CuGaS$_2$ (P$\bar{4}$2c) was studied in r²SCAN, where its computed least direct gap equals 1.03 eV. In experiments on CuGaS2 (I-42d), the band gap is 2.53 eV (with an exciton binding energy of 29 meV added, extrapolated to 0 K, by photoluminescence, on a single crystal).
Within r²SCAN, Pb$_2$Fe$_3$O$_8$ (C2/m) is found to have a density of 7.33 g/cm³, an energy above competing phases of 84 meV/atom, a cohesive energy of 4.59 eV/atom and a states at Fermi level of 0.20 per eV per atom.
Within HSEsol, CsNbI4Cl2 (C2) is found to have a formation energy of -1.1 eV/atom.
VReCl$_6$ (P$\bar{3}$1m) was studied in r²SCANh, where its magnetic moment equals 0.0 μB/atom.
Within PBE, Ho$_2$Tl (P6$_3$/mmc) (remark: 4f moments left out) is found to have a largest atomic moment of 0.15 μB, a magnetisation of 0.06 T, a size of the spin polarisation at Fermi level of 36 % and a lead of parallel spins over the best other order of 2 meV per magnetic atom.
Within r²SCAN, NaCaF$_3$ (Im$\bar{3}$) is found to have a formation energy of -3.6 eV/atom.
Ca$_2$Fe$_3$O$_8$ (P1) was studied in r²SCAN+U, where its volume equals 12 Å³/atom.
Within r²SCAN linear response, Monte Carlo, β-MnNi (transition: Curie) is found to have a Curie temperature by linear response of 1025 K.
Within r²SCAN, HfMoAs (Pnma) is found to have a volume of 17 Å³/atom.
Within r²SCAN, Rb$_4$Pb$_3$P$_4$S$_{15}$ (P1) is found to have a computed least direct gap of 2.60 eV.
Within HSE06, RbTlBi2O4 (C2) is found to have a computed least direct gap of 3.02 eV.
GdMnO3 (Pnma) was studied in r²SCAN+U, where its volume equals 12 Å³/atom. When it is measured, the volume is 11.59 Å³/atom (diffraction).
NiCr(BO$_3$)$_2$ (P1) was studied in r²SCAN+U, where its volume equals 9 Å³/atom.
NpRh$_3$ (Pm$\bar{3}$m) was studied in PBE, where its magnetic moment equals 0.4 μB/atom.
Within r²SCAN+rVV10, ZrAsTe (P4/nmm) is found to have a volume of 22 Å³/atom.
Cs2Tl (Fm-3m) was studied in PBE, where its density equals 3.53 g/cm³, its energy above competing phases equals 141 meV/atom, its cohesive energy equals 1.09 eV/atom and its states at Fermi level equals 0.34 per eV per atom.